Calculated properties

Formula & Space group & System & Functional & Volume [Å³ per atom] & experimental value \\
\hline
tetragonal GeTiO4 & P-421m & (001) in-plane biaxial strain of -1.6% & rigid-ion Morse (force field) & 9.7 & - \\
tetragonal PbSnTl2I6 & P4/m & - & PBE & 46.5 & - \\
tetragonal Pt3Ir3Hf2B2 & P4mm & - & PBE & 15.0 & - \\
tetragonal Bi2TaSbO10 & P4mm & at a pressure of 3 GPa & PBEsol & 19.8 & - \\
Li2AuAgSn2 & P-6m2 & -2% biaxial strain in the (0001) plane & LDA & 17.8 & - \\
Sn2PtS4Se2 & P-3m1 & - & rev-vdW-DF2 & 22.3 & - \\
high quartz (SiO2) & - & (10-10) in-plane biaxial strain of -1.5% & BKS (force field) & 13.6 & unstrained SiO2 (P6222): volume 13.23 Å³/atom (diffraction) \\
monoclinic InKP2S7 & C2 & (010) in-plane biaxial strain of -1.5% & PBEsol & 24.2 & unstrained InKP2S7 (C2): volume 24.74 Å³/atom (diffraction) \\
AlB3N3P & Imm2 & at 6 GPa & rev-vdW-DF2 & 10.3 & - \\
rhombohedral Zn2CdO3 & R3 & at a pressure of 5 GPa & PBEsol & 12.7 & - \\
Cr2AlB2 & Cmmm & - & SevenNet-l3i5 (machine-learned potential) & 9.5 & - \\
orthorhombic W2O3S3 & Cmm2 & - & r2SCAN+rVV10 & 21.7 & - \\